Simulation summary

| Crystal | Symmetry | Method | Volume at 300 K with vibrations by HSE06 [Å³ per atom] | Share of the positive part of the expansion at 300 K that modes with a negative Grüneisen parameter cancel, by HSE06 [%] | experimental value |
|---|---|---|---|---|---|
| scandium aluminate perovskite | #62 | first-order quasi-harmonic phonons in HSE06 (with r2SCAN's k-mesh correction) | 9.36 | 0.00 | volume = 9.30 Å³/atom (293 K, diffraction) |
| rock-salt BaO | Fm-3m | first-order quasi-harmonic phonons in HSE06 (with r2SCAN's k-mesh correction) | 21.52 | 0.00 | - |
| Sr4GeSi3O8(OH)8 | P2 | first-order quasi-harmonic phonons in HSE06 (with r2SCAN's k-mesh correction) | 11.20 | 0.00 | - |